First-principles data

## monoclinic C6H14N8O4S2 (C2/c, No. 15)
HSE06 results
theoretical direct gap E_g^dir: 4.62 eV
theoretical SOC-corrected band gap: 4.57 eV

## monoclinic Ga2MnF6 (C2/c, No. 15)
HSE06 results
theoretical direct gap E_g^dir: 5.38 eV

## monoclinic RuMnLaSrO6 (Pc, No. 7)
HSE06 results
theoretical direct gap E_g^dir: 0.98 eV

## Sr2NpO2N2 (I4/mmm)
HSE06 results
theoretical direct gap E_g^dir: 1.79 eV

## triclinic C4H6N4O3S2 (P-1, No. 2)
HSE06 results
theoretical direct gap E_g^dir: 4.47 eV
theoretical SOC-corrected band gap: 4.40 eV

## triclinic CuPbF6 (P-1, No. 2)
HSE06 results
theoretical direct gap E_g^dir: 2.84 eV

## orthorhombic InSr2SbTe5 (Cmc21, No. 36)
HSE06 results
theoretical direct gap E_g^dir: 1.46 eV
theoretical SOC-corrected band gap: 1.08 eV
theoretical smallest direct gap including spin–orbit coupling (SOC): 1.30 eV

## Sr2PbF8 (Cm)
HSE06 results
theoretical direct gap E_g^dir: 4.44 eV
theoretical SOC-corrected band gap: 4.37 eV
theoretical smallest direct gap including spin–orbit coupling (SOC): 4.46 eV

## orthorhombic Ca5GeBi2 (Pnma, No. 62)
HSE06 results
theoretical direct gap E_g^dir: 0.59 eV
theoretical SOC-corrected band gap: 0.40 eV
theoretical smallest direct gap including spin–orbit coupling (SOC): 0.42 eV

## monoclinic C10H12Cu2N10O2 (P21/c, No. 14)
HSE06 results
theoretical direct gap E_g^dir: 4.02 eV

## orthorhombic lithium magnesium germanate (Pmn21, No. 31)
HSE06 results
theoretical direct gap E_g^dir: 5.85 eV
theoretical SOC-corrected band gap: 5.85 eV
measured: band gap = 5.47 eV (orthorhombic Pmn2_1, powder, 300 K, diffuse reflectance spectroscopy)

## Eu2YbSbO6 (P21/c)
HSE06 results
theoretical direct gap E_g^dir: 0.98 eV